hexagonal nickel(II) selenide (space group No. 194) (+1% equibiaxial strain in (11-20)) was studied in vdW-DF-cx, where its V/N equals 15.5 A^3/atom. In experiments on unstrained NiSe (P63/mmc), the volume is 15.55 Å³/atom (diffraction).